Simulation summary

formula, space group, theory, V/N [Å³ per atom], observed
rhombohedral Rb2ZrCl6, R-3, PET-MAD-S 1.6+D3(BJ) (machine-learned potential), 29, Rb2ZrCl6 (Fm-3m): volume = 29.29 Å³/atom (diffraction)
tetragonal TiWSi, P4/nmm, HISS, 15, -